Calculated properties

We ran DFT-r2SCAN on tetragonal WAl (P4/nmm, tetragonal) and found that its volume is 15.3 A^3/atom.
When orthorhombic Mg$_{3}$Cr$_{2}$O$_{8}$ (C222$_{1}$, orthorhombic) is calculated with r2SCAN+U, the volume is 10.9 A^3/atom.
When orthorhombic Sc$_{6}$Mn$_{2}$Ag (Immm, orthorhombic) is calculated with DFT-r2SCAN, the volume is 21.3 A^3/atom.
We ran DFT-r2SCAN on hexagonal Zr$_{3}$NiIr$_{2}$Ga$_{3}$ (P$\bar{6}$2m, hexagonal) and found that its volume is 16.6 A^3/atom.
We ran DFT-r2SCAN on YSc2Zr2 (P4/mbm) and found that its volume is 25.8 A^3/atom.
When cubic Sc$_{4}$AgAl$_{12}$ (Im$\bar{3}$m, cubic) is calculated with DFT-r2SCAN, the volume is 17.6 A^3/atom.
We ran DFT-r2SCAN on RbMnH3 (P63/mmc) and found that its volume is 16.4 A^3/atom.
When tetragonal BaMg$_{2}$InGe (I4mm, tetragonal) is calculated with DFT-r2SCAN, the volume is 27.1 A^3/atom.
We ran DFT-r2SCAN on cubic TiCoRuSi (F$\bar{4}$3m, cubic) and found that its volume is 12.6 A^3/atom.
We ran r2SCAN+U on triclinic trititanium pentoxide (P1, triclinic) and found that its volume is 11.8 A^3/atom. In the lab, Ti3O5 (Cmcm) shows a volume of 10.77 Å³/atom (diffraction).
When Ga6SnTe10 (C2) is calculated with r2SCAN+rVV10, the volume is 31.7 A^3/atom.
When TbCuAs2 (P4/nmm) is calculated with DFT-r2SCAN, the volume is 18.7 A^3/atom. When it is measured, the volume is 18.83 Å³/atom (293 K, diffraction).